First-principles data

compound & space group & functional & remark & volume [Å³/atom] & observed \\
\hline
CdZn2Se3 & P3m1 & DFT (r2SCAN) & - & 24.7 & - \\
copper germanate & C2/m, No. 12 & r2SCAN+D3(BJ) & not the ground state & 11.3 & CuGeO3 (Pmma): volume 11.98 Å³/atom (diffraction) \\
ordered Mg$_{0.5}$Zn$_{0.5}$Na$_2$SiSe$_4$ & Amm2, No. 38 & DFT (r2SCAN) & - & 26.6 & - \\
Ba3SrTa2O9 & P-3m1 & DFT (r2SCAN) & - & 15.6 & Ba3SrTa2O9 (P63/mmc): volume 16.34 Å³/atom (diffraction) \\
NiCoScGe$_2$ & I-4m2, No. 119 & PET-OMat-S (machine-learned potential) & - & 15.0 & - \\
GaMgSr & Pnma, No. 62 & DFT (r2SCAN) & - & 27.2 & - \\
AgPd$_8$ & I4/mmm, No. 139 & EAM (force field) & - & 14.9 & - \\
ordered Ga$_{0.75}$Al$_{0.25}$P$_{0.5}$As$_{0.5}$ & Pm, No. 6 & DFT (r2SCAN) & - & 21.5 & - \\
Hf$_5$N$_4$ & I4/m, No. 87 & DFT (PBEsol) & - & 12.6 & - \\
ordered Hf$_{0.5}$Zr$_{0.5}$N & P321, No. 150 & PET-OMat-S (machine-learned potential) & - & 13.0 & - \\
ordered Cd$_{0.8}$Mg$_{0.2}$S$_{0.6}$Te$_{0.2}$Se$_{0.2}$ & Cm, No. 8 & DFT (PBEsol) & - & 26.8 & - \\
spinel SnGe$_2$N$_4$ & - & DFT (LDA) & - & 11.1 & - \\
SnLa$_6$Mg & P4/mmm, No. 123 & DFT (r2SCAN) & - & 33.0 & - \\
AgMgBa & P4/nmm, No. 129 & DFT (PBEsol) & - & 30.2 & - \\
ordered Sr$_{1.75}$Ca$_{0.25}$RuGa & R3m, No. 160 & DFT (PBEsol) & - & 31.2 & - \\
L12 Rh$_3$Ta & Pm-3m, No. 221 & MACE-MPA-0 (machine-learned potential) & - & 14.9 & volume 14.38 Å³/atom (diffraction) \\
ZrMoO4 & I41/amd & DFT (PBEsol) & - & 10.3 & - \\
SnMnTl$_2$Te$_4$ & I-42m, No. 121 & DFT (PBEsol) & not the ground state & 30.5 & volume 31.72 Å³/atom (175 K, diffraction) \\
AuKSeS & I4/m, No. 87 & DFT (PBEsol) & - & 25.7 & - \\
ordered Al$_{0.25}$In$_{0.5}$Ga$_{0.25}$Se$_{0.5}$S$_{0.5}$ & Cm, No. 8 & r2SCAN+D3(BJ) & - & 24.1 & - \\
Pb2SiGeO6 & Fm-3m & AM05 & - & 10.7 & - \\
Sr$_4$LiB$_3$N$_6$ & Im-3m, No. 229 & DFT (r2SCAN) & - & 14.8 & volume 14.80 Å³/atom (diffraction) \\
Ga$_4$InPN$_3$Sb & Cm, No. 8 & DFT (PBEsol) & - & 16.4 & - \\
PdPt$_5$Te$_{12}$ & C2/m, No. 12 & r2SCAN+D3(BJ) & - & 25.9 & - \\
In$_3$MgCaSr$_3$ & R3m, No. 160 & DFT (r2SCAN) & - & 32.7 & - \\
Rh$_5$Si$_2$Ge & Pbam, No. 55 & hybrid DFT (HSE06) & - & 13.4 & - \\
NbKCsFrO$_4$ & I-4, No. 82 & hybrid DFT (HSE06) & - & 24.4 & - \\
ordered ZnSn$_{0.5}$Ge$_{0.5}$As$_2$ & I-4, No. 82 & HSEsol & - & 23.4 & - \\
Ga$_6$As$_4$PSb & P1, No. 1 & GFN1-xTB (tight binding) & - & 25.8 & - \\
TiInTlF$_6$ & Cm, No. 8 & DFT (PBEsol) & - & 16.2 & - \\
NiZn5 & Amm2 & r2SCAN+rVV10 & - & 12.9 & - \\
ordered Hf$_{0.5}$Zr$_{1.5}$SnS$_2$Se$_4$ & Cm, No. 8 & MACE-MPA-0+D3(BJ) (machine-learned potential) & - & 23.8 & - \\